According to DFT (LDA), the (111) facet of CaF₂ (calcium difluoride) (Fm3̄m) (15.9 Å thick layer) (remark: doubtful: it includes the strain energy of another functional's geometry) has a surface energy of 0.63 J/m2. Experimentally, the (111) surface of CaF2 (Fm-3m) has a surface energy of 0.45 J/m² (single crystal, (111) face, low temperature, cleavage).
According to revPBE, the (112̄0) facet of WC-type niobium(III) nitride (P6̄m2) (10.3 Å thick layer) (remark: doubtful: it includes the strain energy of another functional's geometry) has a surface energy of 2.85 J/m2.
According to DFT (LDA), rhombohedral chromic bromide has a largest spin moment on one atom of 3.173 μB. Experimentally, it has an ordered moment of 2.74 μB (rhombohedral layered, for Cr, 6 K, neutron powder diffraction).
At the MACE-MPA-0+D3(BJ) (machine-learned potential) level, a neutral indium-site vacancy (V_In) (next to 1 As and 3 P) in In₃Al₂P₄As (Cm) (30-site supercell, all Δμ = 0 relative to the elemental phases) shows a formation energy of 2.88 eV.
At the rSCAN level, LuAu₂In (Fm3̄m) shows a density of states within about 0.4 eV of the Fermi level of 0.358 states/eV per atom.
According to DFT (PBEsol), a neutral nitrogen-site vacancy (V_N) in delta-titanium(III) nitride (32-atom supercell) has a mean outward shift of the defect site's first shell of neighbours of 0.091 Å and a largest shift of a host atom of 0.091 Å.
According to hybrid DFT (HSE06), ordered Ge₀.₃₇₅Si₀.₆₂₅ (Amm2) has a calculated band gap of 1.06 eV.
According to DFT (PBEsol), FeB-type LaSi (Pnma) has a formation energy of -0.78 eV/atom. As measured, it has a formation enthalpy of -130 kJ/mol (298 K).
At the PET-OMAD-S (machine-learned potential) level, the (001) facet of Ru₃Rh (Cmcm) (4.3 Å thick layer) shows a surface energy of 2.43 J/m2.
According to DFT (PBE), a neutral nitrogen-site vacancy (V_N) (site 2 of 4) in Sn₂Ge₃SiN₈ (C2) (28-atom supercell) has a mean outward shift of the defect site's first shell of neighbours of -0.114 Å and a largest shift of a host atom of 0.333 Å.
According to PBE+rVV10L, a thin (110)-oriented layer of ZrC (zirconium(IV) carbide) (around 8 Å in thickness) has a work function of 3.61 eV.
According to DFT (PBEsol), the (110) facet of D03 TaW₃ (9.0 Å thick layer) has a work function of 4.80 eV.
At the vdW-DF-C09 level, the (100) facet of ordered PbS₀.₈Se₀.₂ (I4/mmm) (8.3 Å thick layer) (remark: doubtful: it includes the strain energy of another functional's geometry) shows a surface energy of 0.57 J/m2.
At the DFT (PBEsol) level, magnesium at the silver position (Mg_Ag) (site 2 of 3) in LiAg₂Br₃ (P2/m) (1-in-8 replacement) shows a lattice constant a of 5.654 Å, a lattice constant b of 5.624 Å, a lattice constant c of 8.937 Å, a mean distance from the doped site to its 6 nearest neighbours of 2.694 Å and a change in volume per atom of 0.828 %.
According to DFT (PBE), Ba2SrTiMoO8 (R3m) has a formation energy of -2.77 eV/atom.
According to r2SCAN+rVV10, an atomically thin sheet of 3R-tungsten(IV) sulfide (4-layer) (remark: doubtful) has an electron affinity of 3.97 eV.